Ge2ZrTiO6 in P4/mmm was studied in SevenNet-l3i5 (machine-learned potential) (remark: without LO-TO splitting), where its highest optical phonon frequency at Γ equals 791 1/cm.

Within PBEsol, hcp silver in P6_3/mmc, #194 (remark: without LO-TO splitting) is found to have a highest optical phonon frequency at Γ of 178 1/cm.

Within PBEsol, rock-salt cupric oxide (at 12 GPa) (remark: without LO-TO splitting) is found to have a highest optical phonon frequency at Γ of 425 1/cm. Measurements on CuO (monoclinic tenorite, C2/c) at ambient pressure find a highest zone-centre phonon of 633.5 cm⁻¹ (powder, in situ Raman).

inverse perovskite La3InN (-3% biaxial strain in the (001) plane) was studied in optB88-vdW (remark: doubtful: the pseudopotential, basis or grid may have caused an error; without LO-TO splitting), where its highest optical phonon frequency at Γ equals 356 1/cm.

MgZnSe2 in R3m, #160 was studied in PBEsol (remark: without LO-TO splitting), where its highest optical phonon frequency at Γ equals 293 1/cm.

Within MACE-MPA-0+D3(BJ) (machine-learned potential), Mg2N2O7 in C2/m, #12 (remark: without LO-TO splitting) is found to have a highest optical phonon frequency at Γ of 1089 1/cm.

Within PBEsol, In5ScN6 in P31m, #157 (remark: without LO-TO splitting) is found to have a highest optical phonon frequency at Γ of 584 1/cm.

Pt10PbSnSi2 in Pmmm, #47 was studied in PET-OMAD-S (machine-learned potential) (remark: without LO-TO splitting), where its highest optical phonon frequency at Γ equals 367 1/cm.